First-principles data

PBEsol predicts that the (10-10) surface of InVC2 (P63mc) (11.8 Å film) has a WF of 4.91 eV. Experiment gives PdSe2 (puckered pentagonal layered, Pbca) a work function of 4.88 eV (film, 20 layers, Kelvin probe force microscopy). optB86b-vdW predicts that the (001) surface of PdSe2 (Pa-3) (12.4 Å film) has a WF of 5.05 eV.